1. orthorhombic LaPt₂Rh₂Sm (Imm2): GGA-PBEsol average volume per atom 18.4 A^3/atom
2. zinc-blende SrO (F-43m): PBE+D3 average volume per atom 21.9 A^3/atom [observed: SrO (Fm-3m): volume 17.01 Å³/atom (diffraction)]
3. K2CuFeF6 (P4/mmm): AM05 average volume per atom 14.0 A^3/atom
4. GeSiO4 (Cmmm), -1% uniaxial strain along [001]: PBE+D3(BJ) average volume per atom 8.7 A^3/atom